HISS predicts that MgCu2-type HfMo2 has a V/N of 18 Å³/atom. In the lab, HfMo2 (Fd-3m) shows a volume of 18.13 Å³/atom (diffraction). PET-OMAD-S+D3(BJ) (machine-learned potential) predicts that rhombohedral La2CdPtO6 (R-3) has a V/N of 13 Å³/atom. MACE-MPA-0 (machine-learned potential) predicts that Ba3Sn2O7 (Cmmm) (-2.4% biaxial strain in the (100) plane) has a V/N of 16 Å³/atom. PBEsol predicts that orthorhombic Bi2TeO6 (Cmce) (biaxially strained by -2% in the (100) plane) has a V/N of 13 Å³/atom. PET-OMAD-S (machine-learned potential) predicts that monoclinic Au2CuSn4 (C2/m) (at a pressure of 1.5 GPa) has a V/N of 22 Å³/atom. r2SCAN+rVV10 predicts that monoclinic V5Pd (C2/m) (biaxially strained by -2.25% in the (001) plane) has a V/N of 13 Å³/atom. HSE06+D3 predicts that orthorhombic BiN2F5 (Immm) (biaxially strained by +1.5% in the (100) plane) has a V/N of 19 Å³/atom. r2SCAN+D3(BJ)-ATM gives tetragonal XeCl4 (I4/m) (at a pressure of 4 GPa) a V/N of 27 Å³/atom. PET-OMat-S (machine-learned potential) predicts that rhombohedral ordered InAs0.2Sb0.8 (R3m) has a V/N of 35 Å³/atom. PET-OMat-S (machine-learned potential) gives trigonal CsKZn2As2 (P-3m1) a V/N of 30 Å³/atom. optPBE-vdW gives V11Ir (Immm) a V/N of 13 Å³/atom. r2SCAN-L gives rhombohedral CoPd (R-3m) (at a pressure of 9 GPa) a V/N of 13 Å³/atom. r2SCAN+D3(BJ) gives tetragonal B5H9 (nido-pentaborane) (I4mm) a V/N of 9 Å³/atom. When B5H9 (I4mm) is measured, the volume is 9.85 Å³/atom (diffraction). PET-MAD-S 1.6 (machine-learned potential) predicts that trigonal BaYCu2Ga2 (P-3m1) has a V/N of 23 Å³/atom. PBEsol gives Cd2AuZn3 (R-3m) (+1% biaxial strain in the (0001) plane) a V/N of 17 Å³/atom. SevenNet-l3i5+D3(BJ) (machine-learned potential) predicts that tetragonal Hf2N2O (I4/mmm) has a V/N of 17 Å³/atom.